First-principles data

Task: estimate the rev-vdW-DF2 result for monoclinic Ga₂In₂S₃Se (Cm, no. 8).
Answer: heat of formation -0.61 eV/atom

Task: estimate the DFT-r2SCAN result for the (0 1 0) surface plane of orthorhombic AgAuK₂O₄ (Amm2, no. 38) (t_film = 4.3 Å).
Answer: E_vac − E_CBM 2.67 eV

Task: estimate the DFT-PBEsol result for substitutional vanadium on the Cr site in rhombohedral CrMn₃Mo₂ (R3̄m, no. 166) (substituted fraction x = 1/4).
Answer: energy of substitution -0.16 eV

Task: estimate the DFT-PBEsol result for a neutral missing Ba atom (site 2 of 2) in orthorhombic barium dioxide (Cmce, no. 64) (24-atom simulation cell, O-rich chemical potentials).
Answer: E_form 0.86 eV

Task: estimate the BEEF-vdW result for the (1 0 1) surface plane of tetragonal AlSb₂Ti₅ (I4/mcm, no. 140) (t_film = 4.6 Å).
Answer: density of states within about 0.2 eV of the Fermi energy 1.502 states/eV per atom

Task: estimate the r2SCAN+rVV10 result for a nanosheet of hexagonal germanium(II) iodide (P6₃mc, no. 186) (4 layers thick).
Answer: VBM depth below vacuum 5.93 eV

Task: estimate the r2SCAN+rVV10 result for substitutional Sb on the Mo site in rhombohedral MoS₂Te₂W (R3m, no. 160) (substituted fraction x = 1/4).
Answer: cell parameter a 3.387 Å, unit-cell edge length c 40.76 Å, average of the 6 shortest interatomic distances from the doping site 2.851 Å and atomic volume change ΔΩ/Ω0 3.482 %

Experiment gives undoped Cu3LiTe4Ti (P-43m) a band gap of 1.34 eV (powder, diffuse reflectance).
Q: What does DFT-r2SCAN give for substitutional Na on the Li site in cubic Cu₃LiTe₄Ti (P4̄3m, no. 215) (substituted fraction x = 1/4)?
A: The computed widest DOS gap near the Fermi level EF is 1.212 eV and the computed highest occupied to lowest unoccupied eigenvalue gap is 1.212 eV.

Task: estimate the OFR2 result for orthorhombic AsCoV (Pnma, no. 62).
Answer: computed Eg 0.00 eV

Task: estimate the DFT-r2SCAN result for a neutral Rh antisite on the Al site in tetragonal AlNbRh₂ (P4/mmm, no. 123) (supercell of 32 atoms).
Answer: average displacement of first-nearest-neighbor atoms away from the defect site 0.011 Å and maximum atomic displacement in the host lattice 0.033 Å

Q: What does DFT (LDA) give for a neutral N interstitial in Nb2MoRu (Fm-3m) (32-atom cell, from the pure elements) (remark: doubtful: it includes the strain energy of another functional's geometry)?
A: The E_form is -1.18 eV.

Q: What does DFT-r2SCAN give for monoclinic Au₃MgZn₄ (C2/m, no. 12)?
A: The heat of formation is -0.27 eV/atom.

Task: estimate the r2SCAN+rVV10 result for substitutional Pt on the Ir site in tetragonal Al₃Ir (P4₂/mnm, no. 136) (substituted fraction x = 1/8).
Answer: energy of substitution 0.46 eV

Task: estimate the DFT-r2SCAN result for the (1 1 0) surface plane of monoclinic Ag₂Al (C2/c, no. 15) (t_film = 8.2 Å).
Answer: computed Eg 0.00 eV

Task: estimate the DFT-HSE06 result for tetragonal Ag₂CdGeS₄ (I4̄, no. 82).
Answer: V/N 23.3 A^3/atom

Q: What does PBEsol+U give for the (1 0 0) surface plane of tetragonal plutonium(III) oxybromide (P4/nmm, no. 129) (t_film = 10.1 Å) (remark: doubtful: the run may have ended in a false, metastable or unconverged electronic or spin state)?
A: The VBM depth below vacuum is 3.52 eV.

Q: What does r2SCAN+D3(BJ) give for substitutional Bi on the Nb site in hexagonal MoNb₂Se₈W (P6̄m2, no. 187) (substituted fraction x = 1/6)?
A: The density of states within about 0.4 eV of the Fermi energy is 0.320 states/eV per atom.

Task: estimate the DFT-PBEsol result for the (1 1 0) surface plane of monoclinic AlAuS₂ (P2/c, no. 13) (t_film = 9.4 Å).
Answer: E_vac − E_CBM 5.05 eV

Q: What does DFT-HSE06 give for hexagonal CuTe₂Ti₆ (P6̄2m, no. 189)?
A: The heat of formation is -0.40 eV/atom.

Task: estimate the HSE06+BSE result for a sheet of BiSeBr (P3m1) (1 layer).
Answer: lowest direct exciton binding energy 0.681 eV and spectral position of the lowest-energy bright exciton 2.070 eV

Task: estimate the PET-OMAD-S (machine-learned potential) result for rhombohedral CuSiSr₂ (R3m, no. 160).
Answer: V/N 30.4 A^3/atom

Q: What does r2SCAN+rVV10 give for substitutional Fe on the Pt site in MgCu2-type BaPt₂ (substituted fraction x = 1/16)?
A: The energy of substitution is 1.87 eV.

Task: estimate the WC result for the (1 1 0) surface plane of tetragonal AgIn₄ (I4/mmm, no. 139) (t_film = 7.0 Å).
Answer: workfunction 3.95 eV

Task: estimate the DFT-r2SCAN result for CoCu3Ni (Cm).
Answer: net spin moment 0.46 Bohr magnetons per atom

Task: estimate the DFT-r2SCAN result for PbSnSTe (Cm).
Answer: electron effective mass 0.26 m_e

Q: What does DFT-PBEsol give for BaPt2Ga2 (P4/nmm)?
A: The density of states within about 0.4 eV of the Fermi energy is 0.537 states/eV per atom.

Q: What does DFT-r2SCAN give for the (0 0 1) surface plane of orthorhombic In₂IrSr (Cmcm, no. 63) (t_film = 4.0 Å)?
A: The workfunction is 3.53 eV.

Task: estimate the r2SCAN+SOC result for substitutional Sn on the Zn site (site 2 of 2) in tetragonal AgTi₁₂Zn₃ (P4/mmm, no. 123) (substituted fraction x = 1/6).
Answer: density of states within about 0.4 eV of the Fermi energy 1.204 states/eV per atom

Q: What does DFT-r2SCAN give for a neutral W vacancy (site 2 of 2) in WIr2Rh (Amm2) (32-atom cell, from the pure elements)?
A: The E_form is 2.48 eV.

Task: estimate the DFT (LDA) result for a neutral missing vanadium atom (site 4 of 5) in orthorhombic MoV₁₁ (Immm, no. 71) (supercell of 24 atoms).
Answer: density of states within about 0.4 eV of the Fermi energy 1.497 states/eV per atom

Q: What does DFT-HSE06 give for the (1 1 0) surface plane of tetragonal Ir₃MgNb₂ (P4/mmm, no. 123) (t_film = 8.3 Å) (remark: doubtful: it includes the strain energy of another functional's geometry)?
A: The surface formation energy is 2.44 J m-2.

Q: What does DFT-r2SCAN give for the (1 0 0) surface plane of tetragonal AlFe₂Zn (I4̄m2, no. 119) (t_film = 5.4 Å)?
A: The workfunction is 4.42 eV.